DFT results

crystal  symmetry  system  functional  remark  result  measured
Ga₂BiSb  I4̄2d  -  r2SCAN+rVV10  55% if the elements aren't told apart  percentage of total facet area from the dominant form in the equilibrium morphology 41 %  -
NaInTe₂  I4/mcm  -  r2SCAN+rVV10  -  formation energy per atom -0.7 eV per atom  -
Zr₂Cr₄Si₅  Ibam  (0 1 0) surface plane  r²SCAN  -  vacuum work function 5.0 eV  -
SrGaTaO₅  C2/c  -  HSE06  -  formation energy per atom -2.8 eV per atom  -
Tm₂NpO₆  P4₂/mnm  -  r²SCAN  -  A({001})/A_total from the Wulff construction 0.9 %  -
Ba₂CuScO₄  P4/mmm  neutral oxygen vacancy defect (v_O)  r²SCAN  -  change in net spin moment caused by a single vacancy 0.00 μB  -
CaCr(PO4)2  C2/m  -  PET-OMat corrected by r2SCAN+U, by classical dynamics  an upper limit  log10 of the O tracer diffusion coefficient (or its upper bound) at 1200 K with 2% O vacancies, from MD with a DFT-corrected potential -7.56 cm²/s; log O-ion conductivity (or upper bound) at 1200 K with 2% O vacancies -2.30 log₁₀ of S/cm  -
Ga₇Al₂₄RuN₃₂  Cm  -  r²SCAN  -  formation energy per atom -1.3 eV per atom  -
Rb₁₆K₇InRh₈Cl₄₈  P3̄m1  -  r²SCAN  -  shear modulus of elasticity 7 GPa; Young's modulus 16 GPa  -
V₆FeAl  Pm3̄  -  r²SCAN  -  mass per unit volume 6.18 g cm⁻³; E_hull (compound itself excluded from the hull) 48 meV atom⁻¹; energy of cohesion 4.65 eV per atom; total DOS at the Fermi energy 0.62 per eV per atom  -
FeIr₅  Cmmm  (1 3 0) surface plane  r²SCAN  -  vacuum work function 5.0 eV  -
SrBe2N2  I4/mcm  -  HSE06  -  volume per atom 12 A^3/atom  volume = 11.93 Å³/atom (diffraction)
Ra₄GeSiS₈  Pmc2₁  -  r2SCAN+rVV10  -  volume per atom 28 A^3/atom  -
SrLa7Ti8Sb8O48  C2  -  r2SCANh  the magnetic order is undecided  largest site-resolved magnetic moment 0.16 μB; μ_0M_s 0.01 T  -
CsBa₃Ga₅Se₁₀Cl₂  P1  -  r2SCAN+rVV10  -  total magnetic moment per atom 0.0 μ_B/atom  -
Rb2Pb2Se3  I213  -  r2SCAN+rVV10  -  volume per atom 38 A^3/atom  -
Ca₂IrO₄  P6̄2m  -  r²SCAN  -  mass per unit volume 6.65 g cm⁻³; E_hull (compound itself excluded from the hull) 44 meV atom⁻¹; energy of cohesion 5.48 eV per atom; total DOS at the Fermi energy 0.18 per eV per atom  -
Hg₈Cd₇TiO₁₆  C2/m  -  HSE06  -  calculated energy gap 1.0 eV  -
CaAg  Cmcm  -  r²SCAN  -  total magnetic moment per atom 0.0 μ_B/atom  -
MgNi  Pm-3m  -  the RPA on formation and cohesion (on r2SCAN's orbitals)  -  E_f (RPA) -0.12 eV per atom; RPA cohesive energy 2.93 eV per atom  -
AuIn8As7S32  P1  -  r2SCAN+rVV10  -  formation energy per atom -0.2 eV per atom  -
La₂ReO₅  I4/m  (1 0 1) surface plane  the study of adsorption in HSE06+D4 (starting from r2SCAN's structures)  -  ΔE_ads of H (HSE06-D4) -0.285 eV  -
Ba₂GaN  Pnma  -  r²SCAN  -  volume per atom 29 A^3/atom  -
CrPd8  I4/mmm  (411) surface  r²SCAN  -  vacuum work function 4.9 eV  -
Sc₃PS₂  Immm  carbon interstitial (Cᵢ)  r²SCAN  -  interstitial carbon binding energy -2.94 eV; ΔV_rel(C_i) 12.9 Å^3; M_tot(host cell + one C atom) − M_tot(host cell) 0.00 μB  -
MgAs2O6  P-31m  -  HSE06  -  formation energy per atom -1.7 eV per atom  -
Ag₂CdSiTe₄  I4̄2m  (0 0 1) surface plane  the study of adsorption in HSE06 (starting from r2SCAN's structures)  -  adsorption energy E_ads of CO calculated with the HSE06 hybrid functional -0.08 eV  -
MoNiB₂  Pnma  (1 1 3) surface plane, treated as non-magnetic  r²SCAN  -  vacuum work function 4.7 eV  -
HfSiO4  I41/amd  -  HSE06  -  calculated energy gap 7.2 eV  HfSiO4 (amorphous): band gap = 6.0 eV
SnGe4O10  P-1  (012) surface  r²SCAN  -  specific surface energy 1.2 J/m²  -
Ca3Al8OsO16  P1  -  r²SCAN  -  mass per unit volume 4.45 g cm⁻³; E_hull (compound itself excluded from the hull) 139 meV atom⁻¹; energy of cohesion 6.17 eV per atom  -
GaZr₆N₃  P2₁/m  (3 0 1̄) surface plane  LDA  -  vacuum work function 4.1 eV  -